Computed values

Q: What does rev-vdW-DF2 give for TiCuAl2 [P3m1]?
A: The electronic density of states near the Fermi level (within about 0.2 eV) is 0.733 states/eV per atom.

Q: What does r2SCAN give for TaAs2 [I4/mmm]?
A: The electronic density of states near the Fermi level (within about 0.2 eV) is 0.427 states/eV per atom, the Fermi velocity averaged over the Fermi surface is 9.304 10⁵ m/s, the Hill-averaged shear modulus GH is 86.74 GPa, the E_Hill is 218.8 GPa, the stiffness matrix element C11 is 268.8 GPa and the stiffness matrix element C12 is 111.5 GPa.

Task: estimate the AM05 result for antiperovskite CdCNi₃.
Answer: electronic density of states near the Fermi level (within about 0.2 eV) 0.815 states/eV per atom

Task: estimate the r2SCAN result for NiAs-type zirconium monotelluride [P6₃/mmc].
Answer: electronic density of states near the Fermi level (within about 0.2 eV) 0.381 states/eV per atom, unscreened plasma energy in the basal plane 2.701 eV, ρ0λ averaged over transport directions 33.30 10⁻¹⁶ Ω m², basal-plane resistivity scaling figure of merit (ρ0λ) 34.11 10⁻¹⁶ Ω m² and c-axis resistivity–mean free path product 31.80 10⁻¹⁶ Ω m²

Q: What does PBEsol give for tetragonal HfTaNbN₃ [I4mm]?
A: The electronic density of states near the Fermi level (within about 0.2 eV) is 0.381 states/eV per atom, the Hill-averaged shear modulus GH is 131.2 GPa, the E_Hill is 345.1 GPa, the stiffness matrix element C11 is 517.9 GPa, the stiffness matrix element C12 is 326.9 GPa and the stiffness matrix element C13 is 123.1 GPa.

Q: What does PBE give for trigonal AgAl [P3̄m1] (remark: doubtful)?
A: The electronic density of states near the Fermi level (within about 0.2 eV) is 0.252 states/eV per atom.

Task: estimate the r2SCAN result for W [Im-3m] (+2% biaxial strain in the (111) plane, other dimensions held).
Answer: electronic density of states near the Fermi level (within about 0.2 eV) 0.391 states/eV per atom, Fermi velocity averaged over the Fermi surface 8.150 10⁵ m/s, orientationally averaged unscreened plasma frequency 7.120 eV, unscreened plasma energy in the basal plane 7.094 eV, Drude plasma frequency for light polarized along c 7.172 eV and ρ0λ averaged over transport directions 9.585 10⁻¹⁶ Ω m²
In the lab, W (Im-3m) shows a product of resistivity and mean free path of 10.1 10⁻¹⁶ Ω m² (film, by Fuchs' model, Fuchs-Sondheimer fit of resistivity against thickness). In the lab, unstrained W (Im-3m) shows a plasma energy of 6.4 eV, a plasma energy of 7 eV (infrared surface-wave interferometry) and a plasma energy of 6.2 eV (295 K, Drude fit).

Q: What does LDA give for Ti3AlC [Pm-3m]?
A: The electronic density of states near the Fermi level (within about 0.2 eV) is 0.601 states/eV per atom.

Task: estimate the PBEsol result for ω-titanium.
Answer: electronic density of states near the Fermi level (within about 0.2 eV) 0.962 states/eV per atom, Fermi velocity averaged over the Fermi surface 2.347 10⁵ m/s, orientationally averaged unscreened plasma frequency 3.300 eV, unscreened plasma energy in the basal plane 3.287 eV, Drude plasma frequency for light polarized along c 3.326 eV and ρ0λ averaged over transport directions 13.42 10⁻¹⁶ Ω m²
Experiment gives Ti (P63/mmc) a plasma energy of 2.52 eV (Drude fit by eye to infrared optical constants).

Q: What does PBE give for tetragonal YNi₂B₂C (yttrium nickel borocarbide) [I4/mmm]?
A: The electronic density of states near the Fermi level (within about 0.2 eV) is 0.493 states/eV per atom.

Task: estimate the WC result for cubic RuWMo₂ [Fm3̄m].
Answer: electronic density of states near the Fermi level (within about 0.2 eV) 1.232 states/eV per atom and Fermi velocity averaged over the Fermi surface 3.746 10⁵ m/s

Task: estimate the PBE result for CsCl-type LuAg.
Answer: electronic density of states near the Fermi level (within about 0.2 eV) 0.534 states/eV per atom, Fermi velocity averaged over the Fermi surface 6.240 10⁵ m/s, orientationally averaged unscreened plasma frequency 5.338 eV and ρ0λ averaged over transport directions 12.04 10⁻¹⁶ Ω m²

Q: What does WC give for fcc calcium metal [Fm3̄m] (at 1.5 GPa) (remark: doubtful: the average over energy may be far from the value at the Fermi level itself, and can even change the other way)?
A: The electronic density of states near the Fermi level (within about 0.2 eV) is 1.225 states/eV per atom.

Task: estimate the PW91 result for rhombohedral Li₅Sn₂ [R3̄m].
Answer: electronic density of states near the Fermi level (within about 0.2 eV) 0.183 states/eV per atom

Task: estimate the optB88-vdW result for B2 LuZn.
Answer: electronic density of states near the Fermi level (within about 0.2 eV) 0.891 states/eV per atom and Fermi velocity averaged over the Fermi surface 3.899 10⁵ m/s

Task: estimate the r2SCAN result for B19 WIr.
Answer: electronic density of states near the Fermi level (within about 0.2 eV) 0.590 states/eV per atom and Fermi velocity averaged over the Fermi surface 6.062 10⁵ m/s

Q: What does PBEsol give for trigonal TaTi₂C₃ [P3̄m1] (on the lattice of ZrTi2C3)?
A: The electronic density of states near the Fermi level (within about 0.2 eV) is 0.269 states/eV per atom, the orientationally averaged unscreened plasma frequency is 5.032 eV, the unscreened plasma energy in the basal plane is 4.958 eV, the Drude plasma frequency for light polarized along c is 5.176 eV, the ρ0λ averaged over transport directions is 12.59 10⁻¹⁶ Ω m² and the basal-plane resistivity scaling figure of merit (ρ0λ) is 13.03 10⁻¹⁶ Ω m².

Task: estimate the PBEsol result for B2 YRh [Pm3̄m].
Answer: electronic density of states near the Fermi level (within about 0.2 eV) 0.525 states/eV per atom, Fermi velocity averaged over the Fermi surface 4.880 10⁵ m/s, Hill-averaged shear modulus GH 37.92 GPa, E_Hill 103.0 GPa, stiffness matrix element C11 166.6 GPa and stiffness matrix element C12 98.53 GPa

Task: estimate the PBEsol result for LiRhGa2 [Fm-3m].
Answer: electronic density of states near the Fermi level (within about 0.2 eV) 0.376 states/eV per atom, Fermi velocity averaged over the Fermi surface 8.330 10⁵ m/s, Hill-averaged shear modulus GH 42.15 GPa, E_Hill 113.5 GPa, stiffness matrix element C11 140.4 GPa and stiffness matrix element C12 113.7 GPa

Q: What does PBEsol give for CrB-type yttrium monosilicide [Cmcm]?
A: The electronic density of states near the Fermi level (within about 0.2 eV) is 0.533 states/eV per atom, the orientationally averaged unscreened plasma frequency is 3.723 eV and the ρ0λ averaged over transport directions is 17.07 10⁻¹⁶ Ω m².

Q: What does PBEsol give for orthorhombic VW₂MoC₄ [Pmm2]?
A: The electronic density of states near the Fermi level (within about 0.2 eV) is 0.407 states/eV per atom, the Hill-averaged shear modulus GH is 233.2 GPa, the E_Hill is 577.6 GPa, the Voigt-Reuss-Hill Poisson ratio ν_VRH is 0.238, the polycrystalline P-wave velocity is 7.607 km/s and the transverse sound velocity vt of the polycrystalline aggregate is 4.460 km/s.

Q: What does PBE give for WTiC2 [Pmm2]?
A: The electronic density of states near the Fermi level (within about 0.2 eV) is 0.822 states/eV per atom and the Fermi velocity averaged over the Fermi surface is 2.655 10⁵ m/s.

Q: What does optB88-vdW give for hexagonal V₂CN [P6̄m2]?
A: The electronic density of states near the Fermi level (within about 0.2 eV) is 0.589 states/eV per atom, the Fermi velocity averaged over the Fermi surface is 3.887 10⁵ m/s, the Hill-averaged shear modulus GH is 101.3 GPa, the E_Hill is 268.5 GPa, the Voigt-Reuss-Hill Poisson ratio ν_VRH is 0.326 and the polycrystalline P-wave velocity is 8.741 km/s.

Task: estimate the r2SCAN result for CaP6 [Pm-3m].
Answer: electronic density of states near the Fermi level (within about 0.2 eV) 0.418 states/eV per atom